DFT results

Formula & Symmetry & System & Functional & Remark & Result & experiment \\
\hline
LaMnNP & P4/nmm & ferromagnetic (001) sheets with alternating magnetization & HSE06 & - & density of states within about 0.4 eV of the Fermi energy 0.097 states/eV per atom; highest spin magnetic moment among all atomic sites 2.275 μ_B; energy relative to the FM-initialized state -5.41 meV per Mn atom & - \\
Sr2ZnO3 & P-3m1 & - & DD-r2SCANH & - & calculated band gap E_g 5.0 eV & - \\
SrSiF & R-3m & - & PBEsol & - & formation enthalpy -2.1 eV atom⁻¹ & - \\
Mn2Ga2Se5 & P-3m1 & - & r2SCAN+rVV10 & not the ground state; doubtful & spin polarisation in the vicinity of the Fermi level 60.96 % & - \\
barium cuprate & P4/nmm & - & MS2 & - & net magnetic moment μ 0.3 μ_B/atom & - \\
NbNi2Fe & P4/mmm & - & MS1 & - & net magnetic moment μ 0.5 μ_B/atom & - \\
Sn4SSeTe2 & Cmmm & - & PET-MAD-S 1.6 (machine-learned potential) & - & volume per atom 30 Å^3/atom & - \\
tantalum monoarsenide & Fm-3m & - & SOGGA11 & - & bulk elastic modulus 153 GPa & - \\
CaAg6Sn2 & P4/mmm & - & PBEsol & - & crystal density 8.239 g/cm^3; mean distance to the closest neighbouring atom 2.826 angstrom; length of lattice vector a 4.491 angstrom; c-axis lattice parameter 9.241 angstrom; average nearest-neighbor distance at the 16-coordinate Ca site 3.574 angstrom & - \\
CaAuIn & Pnma & external pressure of 4 GPa & PBEsol & - & volume per atom 22 Å^3/atom & CaAuIn (Pnma) at ambient pressure: volume = 23.72 Å³/atom (diffraction) \\
HfFeMg4 & F-43m & - & r²SCAN & not the ground state & density of states within about 0.2 eV of the Fermi energy 0.566 states/eV per atom; spin polarisation in the vicinity of the Fermi level -0.11 %; highest spin magnetic moment among all atomic sites 3.121 μ_B & - \\
Zr3Se & Cmcm & uniaxially strained by +3% along [010] & PBEsol & - & density of states within about 0.2 eV of the Fermi energy 0.703 states/eV per atom; strain energy E_s 7.823 meV atom⁻¹; longitudinal stress in uniaxial tension (+) or compression (−) 3.891 GPa & - \\
SbS & P-3m1 & -1% biaxial strain in the (0001) plane & LDA & - & strain energy E_s 1.586 meV atom⁻¹; average in-plane normal stress (+ tensile, − compressive) -1.046 GPa & - \\
iron diboride & P6/mmm & - & PBEsol & without LO-TO splitting & highest optical phonon frequency at Γ 809 cm⁻¹ & - \\
NaLiV2Se3S & C2/m & +1.5% equibiaxial strain in (001) & MACE-MPA-0 (machine-learned potential) & - & strain energy E_s 2.642 meV atom⁻¹; average in-plane normal stress (+ tensile, − compressive) 1.480 GPa & - \\
ZnSn2Se3 & Immm & - & SOGGA & - & density of states within about 0.2 eV of the Fermi energy 0.130 states/eV per atom & - \\